First-principles data

crystal; symmetry; case; theory; average volume per atom [Å³ per atom]; lab value
C3W4; R-3m; -; OFR2; 11.3; -
Cs2HgSe2; C2/m; (001) biaxial strain, ε = +2.4%; DFT (r2SCAN); 45.7; unstrained Cs2HgSe2 (Pbam): volume = 39.83 Å³/atom (100 K, diffraction)
O2Ta; P21/c; -; DFT (PBEsol); 11.5; O2Ta (I41/a): volume = 11.31 Å³/atom (diffraction)
P2SiZn; Pna21; -; DFT (r2SCAN); 18.9; -